Simulation summary

r²SCAN, Reuss's bound at 300 K gives Nb (space group Im-3m) a B0 of 170 GPa. Measurements on it find a bulk modulus of 175.7 GPa (isothermal, diamond anvil cell XRD). vdW-DF-cx gives Nb2CAs MAX phase a formation enthalpy of -0.75 eV per atom. r²SCAN+D4 gives jacobsite (MnFe2O4) a formation enthalpy of -1.85 eV per atom. Experiment gives MnFe2O4 (Fd-3m) a formation enthalpy of -1226 kJ/mol (cubic, 298 K). rev-vdW-DF2 gives beta-GaS a cell volume per atom of 22.0 Å^3/atom. In the lab, GaS (P63/mmc) shows a volume of 21.57 Å³/atom (diffraction). HSEsol predicts that Tl6SeI4 (space group P4/mnc) has a cell parameter a of 9.118 Å and a c of 9.684 Å. Experimentally, it has a = 9.178, c = 9.675 Å (diffraction). r2SCAN gives CsBi3Se5 (space group Pnma) a formation enthalpy of -0.67 eV per atom. HSE06 predicts that Rb2Cu2TiS4 (space group P42/mcm) (at the r2SCAN geometry) has a computed electronic band gap of 2.63 eV. In the lab, it shows a band gap of 2.19 eV (optical absorption). revPBE+D3 gives TiS3 (space group P21/m) a cell volume per atom of 17.1 Å^3/atom. Experimentally, TiS3 (P21/m) has a volume of 18.12 Å³/atom (293 K, diffraction).